Simulation summary

Compound  Space group  Case  Method  Result  experimental value
rutile-type ZrO2  P42/mnm  at 4 GPa  HSE06 hybrid DFT  calculated minimum vertical band gap 5.218 eV  ZrO2 (monoclinic, P21/c) at ambient pressure: smallest direct gap = 5.3 eV (electron energy loss spectroscopy)
Ba4Se3Te  I4/mmm  +1% uniaxial strain along [110]  HSE06 hybrid DFT  calculated minimum vertical band gap 2.635 eV  -
tetradymite (Bi2Te2S)  R-3m  +1.2% shear strain between [11-20] and [0001]  rev-vdW-DF2  calculated minimum vertical band gap 0.256 eV  unstrained Bi2Te2S (R-3m): band gap = 0.22 eV (polycrystal, from the Seebeck coefficient against temperature)
SnPtO4  I41md  -  DD-r2SCANH  calculated minimum vertical band gap 2.864 eV  -
HfS2  R-3m  at 1.5 GPa  DD-r2SCANH  calculated minimum vertical band gap 2.953 eV  -
Hf2TiSiC4  P3m1  -  AM05  calculated minimum vertical band gap 0.991 eV  -
RbLaO2  P63/mmc  on the lattice of KLaO2  r2SCAN meta-GGA  calculated minimum vertical band gap 4.058 eV  -
monoclinic magnesium cadmium zinc sulfide MgCdZn$_2$S$_4$  Cm  (001) in-plane biaxial strain of +2.4%  HISS  calculated minimum vertical band gap 3.466 eV  -
orthorhombic B$_3$NP$_2$  Imm2  under uniaxial strain of +3.6% in the [001] direction, other dimensions fixed  HSE06 hybrid DFT  calculated minimum vertical band gap 2.040 eV  -
FeSi-type RuSi  P213  +2.25% biaxial strain in the (001) plane, other dimensions held  HSE12s  calculated minimum vertical band gap 0.781 eV  unstrained RuSi (P213): band gap = 0.26 eV (electrical transport)
α-rhombohedral elemental boron  -  -  HSE06 hybrid DFT  calculated minimum vertical band gap 2.495 eV  B (amorphous): smallest direct gap = 2.08 eV (298 K, onset of direct absorption, tentative assignment, 0.37 um film, optical absorption)
tetragonal Be$_2$SnSiAs$_4$  I$\bar{4}$  ε$_{biax}$ = +1.6% in the (110) plane, all other strains zero  HSE06 hybrid DFT  calculated minimum vertical band gap 1.634 eV; total energy per atom referenced to zero strain 6.067 meV atom⁻¹; average of the two in-plane principal stresses (tension taken as positive) 2.873 GPa  -
tetragonal Rb$_2$HgGeSe$_4$  I$\bar{4}$2m  -  DFT-LDA  calculated minimum vertical band gap 1.547 eV  -
tetragonal Ca$_3$STe$_2$  I4/mmm  -  MN15  calculated minimum vertical band gap 3.848 eV  -
Mg3BN3  P63/mmc  -0.5% biaxial strain in the (11-20) plane  HSE06 hybrid DFT  calculated minimum vertical band gap 2.539 eV; total energy per atom referenced to zero strain 0.283 meV atom⁻¹; average of the two in-plane principal stresses (tension taken as positive) -1.027 GPa  -
trigonal ordered Sc$_{0.5}$Al$_{0.5}$N  P3m1  -  RS-DDH  calculated minimum vertical band gap 4.486 eV  -
Li2AgAsS4  I-42m  +3% biaxial strain in the (100) plane  MS2  calculated minimum vertical band gap 2.093 eV  -
orthorhombic InAlPSb  Pmm2  at 1.5 gigapascals  PBEsol+D3  calculated minimum vertical band gap 0.414 eV  -
α-AgGaO2  R-3m  +2% uniaxial strain along [11-20]  mTASK  calculated minimum vertical band gap 2.901 eV  unstrained AgGaO2 (β, cristobalite structure, Pna21): band gap = 2.18 eV
Sr5MgO6  C2/m  -  DFT (PBEsol)  calculated minimum vertical band gap 3.394 eV  -
rhombohedral Ga$_3$AlB$_3$N$_7$  R3m  at 4 gigapascals  HSE06 hybrid DFT  calculated minimum vertical band gap 4.779 eV  -
wurtzite carborundum  -  under +1.5% shear between [1$\bar{1}$00] and [11$\bar{2}$0]  DD-r2SCANH  calculated minimum vertical band gap 5.398 eV  unstrained SiC (cubic, F-43m): smallest direct gap = 6.0 eV (300 K)
monoclinic KTlTeSe$_4$  Cm  -  HSE06 hybrid DFT  calculated minimum vertical band gap 1.550 eV  -
cubic carbon  Fd$\bar{3}$m  -1% strain applied along the [110] axis  r2SCAN meta-GGA  calculated minimum vertical band gap 5.644 eV  unstrained C (Fd-3m): smallest direct gap = 7.3 eV (ultraviolet reflectance with Kramers-Kronig analysis)
rhombohedral zinc indium gallium oxide Zn$_2$InGa$_3$O$_8$  R$\bar{3}$m  -  sX-LDA  calculated minimum vertical band gap 3.769 eV  -
orthorhombic ordered Na$_{0.8}$Li$_{0.2}$I  Immm  -  DFT-LDA  calculated minimum vertical band gap 3.376 eV  -
gamma-TaNO  -  (100) in-plane biaxial strain of -2.4%  r2SCAN meta-GGA  calculated minimum vertical band gap 2.798 eV  unstrained TaNO (C2/m): smallest direct gap = 2.59 eV (powder, optical)
zircon-type ScVO4  I41/amd  -  DD-RSH-CAM  calculated minimum vertical band gap 5.571 eV  optical gap = 3.49 eV (77 K, lowest band of the luminescence excitation spectrum)
wurtzite AlSb  P63mc  +1.5% biaxial strain in the (0001) plane, other dimensions held  HSE06 hybrid DFT  calculated minimum vertical band gap 1.414 eV  unstrained AlSb (zincblende, F-43m): smallest direct gap = 2.3 eV (295 K, critical point E0, electroreflectance)
CdHgSe2  Cm  +1.5% biaxial strain in the (001) plane  B3PW91  calculated minimum vertical band gap 0.821 eV  -
CsHgBiBr3Cl3  P1  -  HSE06 hybrid DFT  calculated minimum vertical band gap 3.996 eV  -
anti-Ruddlesden–Popper Ca$_4$Bi$_2$O  -  under +4.5% shear between [001] and [110]  HSE06 hybrid DFT  calculated minimum vertical band gap 1.746 eV; total energy per atom referenced to zero strain 4.630 meV atom⁻¹; shear stress component 1.248 GPa  -